| compound | symmetry | system | method | result | experiment |
|---|---|---|---|---|---|
| InGa$_{3}$AsSb$_{3}$ | R3m | - | PBEsol | density of states within about 0.2 eV of the Fermi level 0.062 states/eV per atom; shear modulus (Hill average) 27.07 GPa; Young's modulus (Hill average) 69.06 GPa; elastic constant C11 88.91 GPa; elastic constant C12 33.98 GPa; elastic constant C13 27.90 GPa | - |
| ThSi2-type YSi$_{2}$ | - | Ce dopant on an Y site, 1 out of 10 | r2SCAN+rVV10 | substitution energy -0.28 eV | - |
| hexagonal LaBr$_{3}$ | - | - | HSE06 | computed band gap 4.65 eV | band gap = 5.9 eV |
| TaV$_{5}$C$_{6}$ | C2/m | (010) surface, 13.3 Å thick film | MS1 | work function 4.23 eV | - |
| CrIr3 | Pm-3m | - | rMGGAC | density of states within about 0.4 eV of the Fermi level 0.689 states/eV per atom; spin polarisation near the Fermi level 35.57 %; largest spin moment on one atom 2.583 μB | - |
| RhPd$_{3}$ | Pm-3m | neutral Rh vacancy, 32-atom host supercell, Rh-rich regime | PBEsol | formation energy 1.18 eV | - |
| ScMnCo2C | P4/mmm | - | SCAN+rVV10 | net magnetic moment 0.55 μB/atom | - |
| Mg4Se3S | P-43m | - | PBEsol | shear modulus (Hill average) 15.68 GPa; Young's modulus (Hill average) 42.62 GPa; energy of mixing from MgSe and MgS in the F-43m structure 4.973 meV/atom; Poisson's ratio (Hill average) 0.359; longitudinal speed of sound in a polycrystal 4.863 km/s; transverse speed of sound in a polycrystal 2.280 km/s | - |